First-principles data

SnO in Pmn2_1, under biaxial strain of -2% in the (010) plane / rVV10 / volume: 19.0 Å³/atom; vs observed: unstrained SnO (P4/nmm): volume 18.13 Å³/atom (296 K, diffraction)
Hf2ZrSnO8 in Pmm2 / GGA-PBEsol / energy of formation: -3.11 eV/atom
NaO in P-62m / GGA-PBEsol / volume: 12.3 Å³/atom; vs observed: volume 12.40 Å³/atom (diffraction)
CoSbO3 in P4mm, under biaxial strain of -0.8% in the (001) plane / rev-vdW-DF2 / volume: 12.4 Å³/atom
Zn4SSe2Te in P3m1 / GGA-PBEsol / density: 5.242 g/cm³ / mean distance to the nearest neighbour: 2.430 Å / lattice constant a: 4.010 Å / lattice constant c: 26.35 Å / mean distance from the Zn site to its 4 nearest neighbours: 2.463 Å
HgTe in P3_221 / HSE / calculated band gap: 0.73 eV; vs observed: HgTe (phase not stated): band gap 0.0 eV (zero-gap material)
NiTa2O6 in P42/mnm / PBE+U / net moment: 0.22 μB/atom
Hf3Ta3BC5 in Cm / GGA-PBE / density of states within about 0.4 eV of the Fermi level: 0.264 states/eV per atom
ScYBiAlO6 in R3 / r²SCAN0 / calculated smallest direct gap: 4.641 eV
Mg2AsI in R3m, +3% uniaxial strain along [11-20], other dimensions held / MACE-MPA-0 (machine-learned potential) (remark: without LO-TO splitting) / top optical phonon: 317 cm-1
In4AlGaSe3S3 in Cm, +1% biaxial strain in the (001) plane / DFT-LDA / hole mass (harmonic mean over directions): 0.359 m_e
Th2BiN2 in I4/mmm, at 2 GPa / PET-OMat-S (machine-learned potential) / volume: 23.0 Å³/atom; vs observed: Th2BiN2 (I4/mmm) at ambient pressure: volume 22.62 Å³/atom (diffraction)
MoSe2, 2D sheet, biaxial in-plane strain ε = +0.5% / r²SCAN+rVV10 / calculated band gap: 1.63 eV
Pb2Sn2TeSSe2 in P4/mmm, (100) biaxial strain, ε∥ = +1.5%, ε⊥ = 0 / PET-OMat-S (machine-learned potential) / energy relative to the unstrained cell: 3.871 meV/atom / mean in-plane stress, positive in tension: 1.304 GPa
Pt2Ga3 in P-3m1, constrained to the Pt2Al3 lattice / GGA-PBEsol / mean distance to the nearest neighbour: 2.503 Å / mean distance from the Ga site to its first shell of neighbours: 2.747 Å
CdZnSe2 in P-4m2 / PET-MAD-S 1.6 (machine-learned potential) / elastic constant C44: 29.00 GPa / Poisson's ratio (Hill average): 0.326 / longitudinal speed of sound in a polycrystal: 3.890 km/s / transverse speed of sound in a polycrystal: 1.975 km/s / elastic Debye temperature: 223.6 K
ZrTiO4 in Pmn2_1, uniaxial strain ε = +1% along [100] / GGA-PBE / longest distance from Zr to its first shell of neighbours: 2.112 Å / mean transverse strain: -0.340 %
WSTe, 2D sheet / HSE / calculated band gap: 1.86 eV
demicheleite-(Cl) (BiSCl) in Pnma, external pressure of 3 GPa / r²SCAN+D3(BJ) / hole mass (harmonic mean over directions): 0.610 m_e
VS2, 2D sheet, constrained to the TaS2 lattice / GGA-PBEsol / net moment: 0.29 μB/atom
In3GaSe4 in P3m1 / PET-OMAD-S+D3(BJ) (machine-learned potential) (remark: without LO-TO splitting) / top optical phonon: 261 cm-1
PbGe3Te4 in Cm / r²SCAN (remark: doubtful: it includes the strain energy of another functional's geometry) / energy of formation: -0.11 eV/atom
Cs2MnV4O13 in I4mm / PBE+U / volume: 19.6 Å³/atom
LaLuO3 in P3m1 / SCAN (remark: doubtful) / mean electron mass: 1.18 m_e